Computed values

* Tl2NbSe2 in R3m: r²SCAN+rVV10 V/N 24.3 Å^3/atom
* Ni9Ir2Zn in P-3m1: r2SCAN meta-GGA V/N 11.5 Å^3/atom
* tetragonal VCd<sub>28</sub>Li<sub>3</sub>Se<sub>32</sub> in P-42m: r2SCAN meta-GGA V/N 28.3 Å^3/atom
* NiAs-type MoN in P63/mmc: r2SCAN meta-GGA V/N 10.1 Å^3/atom [expt.: MoN (P63mc): volume = 10.01 Å³/atom (diffraction)]
* trigonal samarium oxide in P-3m1: r2SCAN meta-GGA V/N 14.7 Å^3/atom [expt.: Sm2O3 (C2/m): volume = 14.97 Å³/atom (diffraction)]
* orthorhombic Zr<sub>4</sub>CAs in Cmc2<sub>1</sub>: r2SCAN meta-GGA V/N 18.8 Å^3/atom
* rhombohedral Zr<sub>3</sub>NS<sub>4</sub> in R-3m: r2SCAN meta-GGA V/N 20.1 Å^3/atom
* orthorhombic Fe<sub>2</sub>PN<sub>3</sub> in Cmc2<sub>1</sub>: r2SCAN meta-GGA V/N 10.4 Å^3/atom